Crystal  Space group  Theory  Remark  Result  measured
intermetallic ReNi  P4/mmm, tetragonal  r²SCAN  the magnetic order is undecided  maximum local magnetic moment 0.21 Bohr magnetons; magnetization 0.13 T; abs(P(E_F)) 26 %; FM stabilisation energy against the most favourable competing order 1 meV per magnetic atom  -
CoNb2O21P6  P2_1/c, monoclinic  r2SCAN+U  the magnetic order is undecided  maximum local magnetic moment 2.65 Bohr magnetons; magnetization 0.09 T; FM stabilisation energy against the most favourable competing order 0.0 meV per magnetic atom  -
RbNiCoF6  Imma  r2SCAN+U  -  maximum local magnetic moment 3.13 Bohr magnetons; magnetization 0.18 T; FM stabilisation energy against the most favourable competing order -57 meV per magnetic atom  -
Fe7Ni5  P4/mmm  r²SCAN  -  maximum local magnetic moment 3.02 Bohr magnetons; magnetization 1.99 T; abs(P(E_F)) 61 %; FM stabilisation energy against the most favourable competing order 40 meV per magnetic atom  -
zinc manganese oxide Zn2Mn3O8  P6_3mc, hexagonal  HSE06  the magnetic order is undecided  maximum local magnetic moment 2.59 Bohr magnetons; magnetization 0.79 T; FM stabilisation energy against the most favourable competing order 0.0 meV per magnetic atom  -
Fe3Zn2  R-3m  r²SCAN  -  maximum local magnetic moment 2.73 Bohr magnetons; magnetization 0.00 T; abs(P(E_F)) 0.00 %; FM stabilisation energy against the most favourable competing order -15 meV per magnetic atom  -
Cu3O4Si  I-42m, tetragonal  r²SCAN  the magnetic order is undecided  maximum local magnetic moment 0.35 Bohr magnetons; magnetization 0.13 T; abs(P(E_F)) 100 %; FM stabilisation energy against the most favourable competing order 3 meV per magnetic atom  -
barium titanium molybdenum oxide Ba5Ti4MoO15  Cmmm, orthorhombic  r2SCAN+U  -  maximum local magnetic moment 1.09 Bohr magnetons; magnetization 0.00 T; abs(P(E_F)) 0.00 %; FM stabilisation energy against the most favourable competing order -23 meV per magnetic atom  -
calcium nickel aluminum oxide Ca2NiAlO5  Ima2, orthorhombic  r²SCAN  -  maximum local magnetic moment 1.01 Bohr magnetons; magnetization 0.11 T; abs(P(E_F)) 100 %; FM stabilisation energy against the most favourable competing order 14 meV per magnetic atom  -
LiNi3AlO5  C2/m  HSE06  -  maximum local magnetic moment 1.70 Bohr magnetons; magnetization 0.00 T; FM stabilisation energy against the most favourable competing order -63 meV per magnetic atom  -
cobalt germanide Co5Ge3  C2/c, monoclinic  r²SCAN  -  maximum local magnetic moment 1.48 Bohr magnetons; magnetization 0.00 T; abs(P(E_F)) 0.00 %; FM stabilisation energy against the most favourable competing order -21 meV per magnetic atom  -
intermetallic Nd2Fe15Al2  R-3m, rhombohedral  r²SCAN  4f moments left out  maximum local magnetic moment 2.81 Bohr magnetons; magnetization 1.58 T; abs(P(E_F)) 59 %; FM stabilisation energy against the most favourable competing order 99 meV per magnetic atom  -
barium iron tantalum oxide Ba4FeTaO8  Cmmm, orthorhombic  r2SCAN+U  -  maximum local magnetic moment 4.00 Bohr magnetons; magnetization 0.00 T; FM stabilisation energy against the most favourable competing order -13 meV per magnetic atom  -
FeMn2O24P6Ti3  R3, rhombohedral  HSE06  -  maximum local magnetic moment 4.36 Bohr magnetons; magnetization 0.37 T; FM stabilisation energy against the most favourable competing order -1 meV per magnetic atom  -
Nb2Co3Si  P63/mmc  r²SCAN  the magnetic order is undecided  maximum local magnetic moment 0.59 Bohr magnetons; magnetization 0.00 T; abs(P(E_F)) 0.00 %; FM stabilisation energy against the most favourable competing order -3 meV per magnetic atom  -
intermetallic MgCoZn  P4_122, tetragonal  r²SCAN  -  maximum local magnetic moment 1.68 Bohr magnetons; magnetization 0.00 T; abs(P(E_F)) 0.00 %; FM stabilisation energy against the most favourable competing order -9 meV per magnetic atom  -
FeO  C2/c  HSE06  -  maximum local magnetic moment 3.43 Bohr magnetons; magnetization 0.00 T; FM stabilisation energy against the most favourable competing order -22 meV per magnetic atom  FeO (Fm-3m): ordered moment 4.03 μB (for Fe, for the composition Fe₀.₉₉O, at 8 K, by neutron diffraction, on a powder)
thorium molybdenum silicide ThMoSi2  Cmcm, orthorhombic  r²SCAN  -  maximum local magnetic moment 0.43 Bohr magnetons; magnetization 0.00 T; abs(P(E_F)) 0.00 %; FM stabilisation energy against the most favourable competing order -10 meV per magnetic atom  -
intermetallic Sc4FeAl3  Im-3m, cubic  r²SCAN  -  maximum local magnetic moment 2.21 Bohr magnetons; magnetization 0.04 T; abs(P(E_F)) 50 %; FM stabilisation energy against the most favourable competing order 24 meV per magnetic atom  -
intermetallic Mn3Ga  I4/mmm, tetragonal  r²SCAN  -  maximum local magnetic moment 3.80 Bohr magnetons; magnetization 0.70 T; abs(P(E_F)) 1 %; FM stabilisation energy against the most favourable competing order -138 meV per magnetic atom  ordered moment 3 μB (powder, for Mn, neutron diffraction), saturation magnetisation 0.23 T (D0_22, 298 K)
intermetallic Co3Pt5  Cmmm, orthorhombic  r²SCAN  -  maximum local magnetic moment 2.24 Bohr magnetons; magnetization 0.85 T; abs(P(E_F)) 42 %; FM stabilisation energy against the most favourable competing order 11 meV per magnetic atom  -
PrTiGe  P4/nmm  r²SCAN  4f moments left out; the magnetic order is undecided  maximum local magnetic moment 0.86 Bohr magnetons; magnetization 0.00 T; abs(P(E_F)) 0.00 %; FM stabilisation energy against the most favourable competing order -3 meV per magnetic atom  -
CeSb  Fm-3m  r²SCAN  the magnetic order is undecided  maximum local magnetic moment 1.04 Bohr magnetons; magnetization 0.00 T; abs(P(E_F)) 0.00 %; FM stabilisation energy against the most favourable competing order -3 meV per magnetic atom  ordered moment 2.06 μB (for Ce), saturation moment per atom 1 μB (field-aligned paramagnetic phase above the 1/3 plateau, single crystal, SQUID magnetometry)
MnPt2Se6  P-31m  r²SCAN  -  maximum local magnetic moment 3.25 Bohr magnetons; magnetization 0.00 T; FM stabilisation energy against the most favourable competing order -11 meV per magnetic atom  -
intermetallic MnPd15Sn4  P4/mmm, tetragonal  r²SCAN  the magnetic order is undecided  maximum local magnetic moment 4.21 Bohr magnetons; magnetization 0.18 T; abs(P(E_F)) 6 %; FM stabilisation energy against the most favourable competing order 0.0 meV per magnetic atom  -
FeP2O6  C2/c  r2SCAN+U  -  maximum local magnetic moment 3.48 Bohr magnetons; magnetization 0.00 T; FM stabilisation energy against the most favourable competing order -1 meV per magnetic atom  -
ClFeLiMoO4  P2_1/m, monoclinic  r2SCAN+U  -  maximum local magnetic moment 3.39 Bohr magnetons; magnetization 0.00 T; FM stabilisation energy against the most favourable competing order -21 meV per magnetic atom  -
C15 LaRu2  -  r²SCAN  the magnetic order is undecided  maximum local magnetic moment 0.58 Bohr magnetons; magnetization 0.00 T; abs(P(E_F)) 0.00 %; FM stabilisation energy against the most favourable competing order -1 meV per magnetic atom  -
intermetallic FeCo4  I4/m, tetragonal  r²SCAN  -  maximum local magnetic moment 2.91 Bohr magnetons; magnetization 2.12 T; abs(P(E_F)) 62 %; FM stabilisation energy against the most favourable competing order 212 meV per magnetic atom  Fe0.2Co0.8 (alloy): saturation moment per atom 1.95 μB
copper iron gallium telluride CuFe2GaTe4  I-42m, tetragonal  r2SCAN+rVV10  -  maximum local magnetic moment 3.23 Bohr magnetons; magnetization 0.00 T; FM stabilisation energy against the most favourable competing order -187 meV per magnetic atom  -
manganese phosphide Mn3P  I-4, tetragonal  r²SCAN  -  maximum local magnetic moment 3.41 Bohr magnetons; magnetization 0.00 T; abs(P(E_F)) 0.00 %; FM stabilisation energy against the most favourable competing order -56 meV per magnetic atom  -
B2Co9Si4  I-42m, tetragonal  r²SCAN  -  maximum local magnetic moment 0.85 Bohr magnetons; magnetization 0.50 T; abs(P(E_F)) 17 %; FM stabilisation energy against the most favourable competing order 44 meV per magnetic atom  -